ZnIn2S4 (P63mc): calculated and measured properties

### Band gap
| source | value | notes |
|---|---|---|
| LDA (VWN) | 0.18 eV | calculated |
| HSE06+D3 | 1.23 eV | calculated |
| HSEsol | 1.09 eV | calculated |
| r²SCAN+rVV10 | 0.54 eV | calculated |
| PBEsol+D3(BJ) | 0.18 eV | calculated |
| HSE06+D3(BJ)-ATM | 1.06 eV | calculated |
| r²SCAN+D3(BJ)-ATM | 0.54 eV | calculated |
| HSE06 | 1.08 eV | calculated |
| PBE+D3(BJ) | 0.26 eV | calculated |
| LDA | 0.20 eV | calculated |
| r2SCAN | 0.49 eV | calculated |
| PBEsol0 | 1.68 eV | calculated |
| PBE | 0.11 eV | calculated |
| r²SCAN+D3(BJ) | 0.56 eV | calculated |
| lab | 2.4 eV | hexagonal, powder, UV-vis diffuse reflectance |
| lab | 2.5 eV | hexagonal, powder, 300 K, UV-Vis diffuse reflectance |
| lab | 2.29 eV | hexagonal layered, powder, UV-Vis diffuse reflectance |

### Lattice constant c
| source | value | notes |
|---|---|---|
| PBE+D3(BJ) | 24.35 Å | calculated |
| r²SCAN+D3(BJ) | 24.44 Å | calculated |
| rev-vdW-DF2 | 24.62 Å | calculated |
| lab | 24.68 Å | polytype IIb, 300 K |

### Lattice constant a
| source | value | notes |
|---|---|---|
| PBE+D3(BJ) | 3.883 Å | calculated |
| rev-vdW-DF2 | 3.897 Å | calculated |
| r²SCAN+D3(BJ) | 3.873 Å | calculated |
| lab | 3.85 Å | polytype IIb, 300 K |